As measured, FeSn (P6/mmm) has a volume of 18.15 Å³/atom (diffraction). Calculations on kagome FeSn (P6/mmm, hexagonal) with LDA (remark: not the ground state) yield a V/N of 16.8 Å3/atom.

Calculations on MgSc2HfO6 (Imm2) with r²SCAN yield a V/N of 11.9 Å3/atom.

When unstrained CrP (Pnma) is measured, the volume is 12.47 Å³/atom (diffraction). With RPBE, we obtain for MnP-type CrP (Pnma, orthorhombic) ((100) in-plane biaxial strain of -4.5%) a V/N of 11.8 Å3/atom.

Calculations on MnFeNi6 (P4/mmm, tetragonal) ((110) in-plane biaxial strain of -2.25%) with PET-OMat-S (machine-learned potential) yield a V/N of 10.8 Å3/atom.